Calculated properties

trigonal GaAl3In2N6 in P3m1, trigonal was studied in PET-MAD-S 1.6 (machine-learned potential), where its elastic modulus C44 equals 74.44 GPa, its Poisson's ratio ν_H in the Hill approximation equals 0.285, its empirically estimated Vickers hardness equals 13.59 GPa, its longitudinal sound speed in the polycrystalline material equals 7.545 km/s, its v_t (polycrystal) equals 4.138 km/s and its Debye temperature from elastic constants equals 596.3 K.

Within PBEsol, monoclinic HfTaNb2C4 in C2/m, monoclinic is found to have a smallest first-neighbour distance of niobium of 2.217 Å and a distance from niobium to the furthest atom in its first coordination sphere of 2.252 Å.

Within PBE, rhombohedral CuNbO3 in R-3c, rhombohedral ((0001)-plane biaxial strain: +1%) (remark: doubtful) is found to have an ε_zz (z normal to the (0001) plane) of -1.160 %.

Within PBE0, monoclinic P4S5 (tetraphosphorus pentasulfide) in P2_1/m, monoclinic (+0.75% [001] uniaxial strain) is found to have a theoretical E_g (direct) of 4.098 eV.

Within PBEsol, rhombohedral LiZn in R-3m, rhombohedral (P = 6 GPa) is found to have a volume of 12.9 Å³ per atom. As measured, LiZn (Fd-3m) at ambient pressure has a volume of 15.14 Å³/atom (diffraction).

Within PBE, monoclinic ScYTa2O8 in C2, monoclinic is found to have a cell parameter a of 6.899 Å, a lattice parameter b of 10.89 Å, a unit-cell parameter c of 5.027 Å, a mass per unit volume of 7.248 g/cc, a ⟨d_NN⟩ of 1.963 Å and a lattice angle β of the conventional cell of 130.8 °.

triclinic Mg3CdGe2Si2N8 in P1, triclinic was studied in HSE06@PBE, where its theoretical energy gap equals 3.74 eV.

cubic ordered Si0.5Sn0.5 in Pm-3m, cubic was studied in PBEsol, where its volume equals 20.5 Å³ per atom.

Within GW (G0W0 from PBE), B3 zinc monoxide is found to have a theoretical energy gap of 1.73 eV. Measurements on it find a band gap of 3.27 eV (zinc blende).

Within PBEsol, trigonal GaAl2P2As in P3m1, trigonal (remark: without LO-TO splitting) is found to have a top zone-centre optical mode of 438 cm^-1.

Within PBE+D3(BJ), trigonal Sn2Ge2S7Se in P3m1, trigonal is found to have a volume of 21.3 Å³ per atom.

NiAl in R-3m was studied in PBE, where its DOS near E_F (about ±0.2 eV) equals 0.385 states/eV per atom and its mean Fermi velocity ⟨v_F⟩ equals 6.501 10⁵ m/s.